According to r2SCAN, iron substituting for aluminum (site 3 of 6) in trigonal RuCu3Al6 (P3m1, No. 156) (1 in every 24 substituted) has an energy of substitution of 1.5 eV.

At the optB88-vdW level, boron substituting for nitrogen (3-fold site) in h-W2N3 (1 in every 24 substituted) (remark: doubtful: it includes the strain energy of another functional's geometry) shows an energy of substitution of -3.5 eV.

According to MGGAC, the orthorhombic SrZnSb2(010) surface (Pnma, No. 62) (film thickness 10.9 Å) (remark: doubtful) has a work function φ of 4.1 eV.

At the GAM level, the tetragonal Nb8W(110) surface (I4/mmm, No. 139) (film thickness 13.8 Å) shows a mean density of states in a window of roughly ±0.2 eV centred on EF of 1.337 states/eV per atom.

At the r2SCAN level, the monoclinic Ba2Cu4Zn5(001) surface (C2/m, No. 12) (film thickness 18.7 Å) shows a surface energy of 0.8 J/m².

At the r²SCAN+rVV10 level, orthorhombic Cs2CuMnI3Cl3 (Fmm2, No. 42) (remark: doubtful: the cell and its end members may not have kept one structure) shows a ΔE_mix vs. I4/mmm Cs2CuMnCl6 and I4/mmm Cs2CuMnI6 of 21.60 meV/atom.

At the LDA level, a neutral magnesium vacancy (12-fold site) in tetragonal Mg8LaZn4 (I4/mmm, No. 139) (vs. pure elements, 52 atoms/cell) (remark: doubtful: it includes the strain energy of another functional's geometry) shows a formation enthalpy of 1.4 eV.

At the PBEsol level, NbNi2Si2 (I4/mmm) shows a bulk modulus B of 209 GPa.

According to PBE0, Li2CuO2 (C2/m) has a calculated electronic gap between occupied and empty levels of 3.682 eV and a highest spin magnetic moment among all atomic sites of 0.670 μ_B. Experiment gives Li2CuO2 (Immm) an ordered moment of 0.96 μB (for Cu, with the whole moment ascribed to copper, at 1.5 K, by neutron diffraction, on a powder).

At the r2SCAN level, a neutral palladium vacancy in tetragonal CaPdRhGe2 (I-4m2, No. 119) (vs. pure elements, 25 atoms/cell) shows a formation enthalpy of 1.2 eV.

At the r²SCAN+D3(BJ) level, rhombohedral InGeTe3 (R-3, No. 148) shows an average volume per atom of 32 Å^3/atom.

At the PBEsol level, the (100) surface of Fe2Pt3 (Fdd2) (6.9 Å film) shows a magnetic moment of 1.4 μB/atom.

According to sX-LDA, the rhombohedral Mg2SeTe(11-20) surface (R-3m, No. 166) (film thickness 10.0 Å) has a calculated minimum direct energy gap of 0.654 eV.

According to r²SCAN+SOC, a neutral La interstitial in LaTa6Sn6 (P6/mmm) (26-atom cell, from the pure elements) has a formation enthalpy of 2.8 eV.

According to HSE06, the monoclinic BaH4O2Br2(001) surface (C2/c, No. 15) (film thickness 3.8 Å) has a distance between the top and bottom atomic planes of the slab of 3.388 Å and a minimum interatomic distance of 0.964 Å.

At the r2SCAN level, the tetragonal Zr5RuFe4(110) surface (P4/mmm, No. 123) (film thickness 4.5 Å) shows a magnetic moment of 0.5 μB/atom.

According to optPBE-vdW, aluminum substituting for indium in cubic HfRuRhIn (F-43m, No. 216) (1 in every 8 substituted) (remark: doubtful: it includes the strain energy of another functional's geometry) has an energy of substitution of -1.2 eV.

According to HSE06, arsenic substituting for tellurium in monoclinic Mg3Se2Te (Cc, No. 9) (1 in every 8 substituted) has a lattice parameter a of 7.479 Å, a b lattice parameter of 13.00 Å, a lattice parameter c of 7.409 Å, a ⟨d⟩ from the doped site to its 4 NNs of 2.659 Å and a per-atom volume change ΔV/V0 of -0.757 %.

According to r2SCAN, the (11-20) surface of Zr2Nb2CN3 (R3m) (7.9 Å film) has a mean density of states in a window of roughly ±0.2 eV centred on EF of 0.384 states/eV per atom.

At the HSE06+D3(BJ) level, sulfur substituting for tellurium (next to 3 Sb) in monoclinic BiSb3Te3 (C2/m, No. 12) (1 in every 18 substituted) shows an energy of substitution of 0.0 eV.

According to r2SCAN, copper substituting for iron (site 2 of 3) in monoclinic Fe3Co (C2/m, No. 12) (1 in every 24 substituted) has an energy of substitution of 0.9 eV.

According to r2SCAN, a (100) film of Ir3Co (about 8 Å thick) has a magnetic moment of 0.7 μB/atom.

At the LDA level, the tetragonal CoPt(001) surface (P4/nmm, No. 129) (film thickness 7.2 Å) shows a work function φ of 5.6 eV.

At the r²SCAN+rVV10+SOC level, Li2ThBr6 (P-31m) shows a directionally averaged hole effective mass (harmonic mean) of 1.218 m₀.

At the HSE06 level, monoclinic Sn5SiGe4 (Cm, No. 8) (remark: doubtful: it includes the strain energy of another functional's geometry) shows a ΔE_mix vs. Cm SnGe and Cm SnSi of 3.536 meV/atom.

At the PBEsol level, Hf substituting for Ti in TiMoAuAl (Pmmm) (1 in 8) shows a mean density of states in a window of roughly ±0.4 eV centred on EF of 0.649 states/eV per atom.

At the HSEsol level, neutral interstitial carbon in rhombohedral Hf2CN (R3m, No. 160) (28-atom supercell) shows a mean density of states in a window of roughly ±0.4 eV centred on EF of 0.225 states/eV per atom.

According to r2SCAN, Fr5AuBr4 (I4/mmm) has a formation energy per atom of -1.7 eV per atom.

At the HSE12s level, a neutral lanthanum vacancy (12-fold site) in tetragonal La5Pd2Au (I4/mcm, No. 140) (32-atom supercell) shows a mean density of states in a window of roughly ±0.4 eV centred on EF of 0.959 states/eV per atom.

At the r2SCAN level, the rhombohedral Co3Cu4(11-20) surface (R3m, No. 160) (film thickness 6.2 Å) shows a calculated bandgap energy of 0.0 eV.

At the LDA level, a 2D sheet of rhombohedral Sn2PtSe6 (R-3, No. 148) (2-layer-thick film) shows an EA of 4.8 eV.

At the LDA level, the rhombohedral PdNi6(11-20) surface (R-3m, No. 166) (film thickness 5.0 Å) shows a magnetic moment of 0.6 μB/atom.